We ran r2SCAN+rVV10 on Na2CdSnTe4 [I-42m] (remark: without LO-TO splitting) and found that its top zone-centre optical mode is 197 cm-1.

We ran r²SCAN on SrGa2Ge2O8 [P2_1/c, monoclinic] and found that its mean atomic volume is 14.8 Å^3/atom. Experimentally, SrGa2Ge2O8 (P21/c) has a volume of 14.67 Å³/atom (diffraction).

When Tl2Be3S4 [C222, orthorhombic] is calculated with r²SCAN, the formation energy per atom is -0.86 eV/atom.

When LiHF2 (lithium bifluoride) [R-3m, rhombohedral] is calculated with r2SCAN+rVV10, the net magnetic moment μ is 0.00 μB per atom.

When Na2TiO3 [C2/c] is calculated with r²SCAN, the formation energy per atom is -2.60 eV/atom. Experimentally, Na2TiO3 (A) has a formation enthalpy of -1576.1 kJ/mol, or -2.7226 eV/atom (298 K).

We ran r2SCAN+rVV10 on InGaSe2 [R3m, rhombohedral] and found that its effective hole mass mh* along the direction of largest mass is 1.67 m0, its VB1–VB2 splitting at the VBM is 0.97 eV, its minimum CB to CB+1 separation ΔE_min around the CBM is 1.80 eV, its minimum energy spacing between the highest and second-highest valence bands near the band edge is 0.88 eV, its splitting between the spin-up and spin-down conduction band minima is 0.00 eV and its absolute VBM offset between spin channels is 0.00 eV.

We ran r²SCAN on CdPt3O6 [Cmmm, orthorhombic] and found that its density is 11.23 g/cm^3, its E_hull (compound itself excluded from the hull) is -60 meV/atom and its crystal binding energy relative to isolated atoms is 4.35 eV/atom.

We ran r²SCAN on GaAsP2O8 [P1] and found that its formation energy per atom is -2.06 eV/atom.

When Cs5AgCl4 [P4/mmm, tetragonal] is calculated with r²SCAN, the high-frequency dielectric constant ε∞ is 3.57, the lowest optic-mode frequency ω_opt,min is 21 cm-1, the max. Gamma-point phonon frequency (incl. LO/TO splitting) is 153 cm-1 and the Ag Einstein frequency (other atoms held fixed) is 50 cm-1.

When NaCl-type cesium fluoride is calculated with r2SCAN+rVV10, the net magnetic moment μ is 0.00 μB per atom.

We ran r2SCAN+D4 on Zn2Ge2AsP3 [Fmm2] and found that its minimum energy spacing between the highest and second-highest valence bands near the band edge is 0.13 eV, its hole effective mass in the lightest direction is 0.11 m0, its effective hole mass mh* along the direction of largest mass is 3.53 m0, its VB1–VB2 splitting at the VBM is 0.17 eV, its averaged effective mass of the heavier carrier type (electron or hole) is 0.25 m0 and its contrast between electron and hole directions is 15.3.

We ran r2SCAN+rVV10 on Tl2SeO3 (thallium selenite) [C2/m, monoclinic] and found that its mean atomic volume is 19.6 Å^3/atom.

We ran GGA-PBE on YbGa [Pm-3m, cubic] and found that its mean atomic volume is 23.3 Å^3/atom. In experiments on YbGa (P4/mmm), the volume is 22.97 Å³/atom (diffraction).

When Li2ZrCl6 (lithium zirconium chloride) [R-3, rhombohedral] is calculated with r2SCAN+D4, the mean atomic volume is 22.9 Å^3/atom.

We ran r²SCAN on Mg2AuGa [Fm-3m, cubic] and found that its mean atomic volume is 17.9 Å^3/atom.

We ran r2SCAN+rVV10 on PdSeS [Pca2_1, orthorhombic] and found that its mean phonon Γ/ω (r2SCAN+vdW, 300 K) is 0.7 %, its lattice thermal conductivity anisotropy κ_max/κ_min at 300 K (dispersion-corrected r2SCAN) is 10.3, its phonon mean free path at 50% cumulative lattice thermal conductivity at 300 K (BTE, r2SCAN) is 69.1 nm, its average LTC at 300 K excluding isotope scattering, from r2SCAN Boltzmann transport calculations is 12.73 W m⁻¹ K⁻¹, its fractional four-phonon contribution to the inverse lifetime of heat-carrying phonons at 300 K from Boltzmann transport theory at the r2SCAN level is 10 % and its κ_lat along the highest-conductivity axis (T = 300 K, r2SCAN+rVV10) is 19.3 W m⁻¹ K⁻¹.

When Li4ZnGaAl2 [P-4m2, tetragonal] is calculated with r²SCAN, the formation energy per atom is -0.28 eV/atom.

When CsI2Br (cesium bromodiiodide) [R3m, rhombohedral] is calculated with G0W0 with the Bethe-Salpeter equation (from r2SCAN), the energy of the lowest-lying direct excitonic state at the G₀W₀+BSE level is 2.49 eV and the theoretical exciton binding energy included in the optical gap is 1.53 eV.

When Cs2Sn2O3 [C2/c, monoclinic] is calculated with r2SCAN+rVV10, the density is 5.21 g/cm^3, the E_hull (compound itself excluded from the hull) is 11 meV/atom and the crystal binding energy relative to isolated atoms is 4.05 eV/atom. Experimentally, Cs2Sn2O3 (orthorhombic, Pnma) has a density of 4.84 g/cm³.

We ran GGA-PBEsol on Na4Au3 [I-43d, cubic] and found that its net magnetic moment μ is 0.00 μB per atom.

When Ca3PbSn2 [Cmcm, orthorhombic] is calculated with r²SCAN, the bulk modulus B is 40 GPa.

We ran r2SCAN+rVV10 on Tl2Te3Br [Cmcm, orthorhombic] and found that its width of the transparency window above the lowest plasmon is 0.00 eV, its width of the hyperbolic energy window is 2.40 eV, its CIELAB chroma C*ab is 26, its L* value is 85, its redness (a*) is -7 and its CIELAB yellow-blue coordinate b* is 25.

When ZnSe6 [C2, monoclinic] (gap: HSE06, wavelength: 589, thickness: 500) is calculated with an independent-particle absorption spectrum (r2SCAN+rVV10, shifted to HSE06's gap), the theoretical energy of the absorption threshold above the fundamental gap is 0.10 eV, the polarization anisotropy of the absorption onset is 0.21 eV, the optical absorption coefficient α at 589 nm is 2.27 per μm, the theoretical maximum solar cell efficiency for a film 500 nm thick is 22.2 %, the index of refraction at 589 nm is 4.31 and the birefringence at a wavelength of 589 nm is 1.236.

We ran GGA-PBEsol on Li6SiAs [P4/mmm, tetragonal] and found that its line resistivity at 8 nm linewidth and 300 K (square cross-section) is 28.6 μΩ-cm.